ordered In0.5Al1.5O3 in R3, -2% (0001) biaxial strain by GGA-PBEsol → static dielectric constant 11
WMoS2Se2 in P-6m2, +3% biaxial strain in the (0001) plane, other dimensions held by PET-OMAD-S+D3(BJ) (machine-learned potential) → energy relative to the unstrained cell 26.26 meV/atom, mean in-plane stress, positive in tension 7.558 GPa
gamma-CuBr, -0.8% uniaxial deformation along [110] by GFN1-xTB (tight binding) → volume 24 Å³ per atom [experiment: unstrained CuBr (F-43m): volume = 23.09 Å³/atom (diffraction)]
PbSnOH2 in Pmmn by GGA-PBEsol → formation energy -0.3 eV per atom
SiGe in P3m1, +1.2% biaxial strain in the (0001) plane by LAK → energy relative to the unstrained cell 3.992 meV/atom, mean in-plane stress, positive in tension 2.358 GPa
Ti4CN3 in Cmmm, -1% (001) biaxial strain by r²SCAN → longest distance from Ti to its first shell of neighbours 2.136 Å, strain normal to the (001) plane 0.570 %
aluminum tantalum oxide (AlTaO4) in C2/m, biaxially strained by +1.5% in the (001) plane, cell otherwise fixed by GGA-PBE (remark: doubtful) → hole mass (harmonic mean over directions) 3.024 m_e
ordered Cd0.5Mg0.5WO4 in P2 by DFT-LDA → volume 11 Å³ per atom
PtAg in P63/mmc by DFT-LDA → mean Fermi velocity 8.617 10⁵ m/s
ordered W0.5Mo0.5O3 in Pm, +1.5% (001) biaxial strain by PBE0@PBE → theoretical band gap 4.0 eV
glaserite K1.5Na0.5SO4, under 7.5 GPa by PET-MAD-S 1.6 (machine-learned potential) → volume 13 Å³ per atom [experiment: K1.5Na0.5SO4 (P-3m1) at ambient pressure: volume = 14.59 Å³/atom (diffraction)]
anatase (TiO2) by r²SCAN0 → theoretical smallest direct gap 5.066 eV [experiment: smallest direct gap = 3.5 eV (anatase)]